Computed values

crystal	symmetry	theory	volume [Å³/atom]	measured
Li$_4$HgSn$_3$F$_{18}$	R-3	r2SCAN+rVV10	12	-
KScTe2	R-3m	r2SCAN+rVV10	32	-
KNaBa$_4$As$_2$O	I4/mcm	r2SCAN+rVV10	37	-
SrNiIn$_4$	Cmcm	DFT (r2SCAN)	23	-
HfNi$_{14}$Al	P4/mmm	DFT (r2SCAN)	11	-
LiCu$_3$AlSbO$_6$	C2	DFT (r2SCAN)	11	-
ordered Ga$_{0.25}$Al$_{0.75}$Sb	R3m	r2SCAN+rVV10	29	-
Er$_2$RhB$_6$	Pbam	DFT (r2SCAN)	10	-
Sr5Hf2N6	C2/m	DFT (r2SCAN)	19	-
NaBiTiO$_4$	P2$_1$/c	r2SCANh	13	-
RuOF2	Cmmm	DFT (r2SCAN)	16	-
LiSr$_2$TiN$_3$	P4/nmm	DFT (r2SCAN)	15	-
actinium oxide	P-3m1	DFT (r2SCAN)	18	volume 18.16 Å³/atom (diffraction)
TcAs23Te24Se24	P1	r2SCAN+rVV10	29	-
delafossite CuRhO2	R-3m	DFT (r2SCAN)	12	volume 11.71 Å³/atom (diffraction)
Ti(OH)$_4$	Fdd2	r2SCAN+U+rVV10	7	-
Ta$_2$ReAu	P4/mmm	DFT (r2SCAN)	17	-
BaTa2O6	P63/mcm	DFT (r2SCAN)	16	-
Nb$_4$MoS$_4$	I4/m	DFT (r2SCAN)	17	-
CuBTe2	P-3m1	HSE06+D3	21	-
NaFe$_{16}$Ge$_7$O$_{32}$	R3m	r2SCAN+U	11	-
Ti$_2$Rh$_5$B$_5$	P3m1	DFT (r2SCAN)	11	-
AuZn$_{16}$Ge$_8$Si$_8$As$_{31}$	P1	r2SCANh	22	-
ScRhO3	Ibca	HSEsol	11	-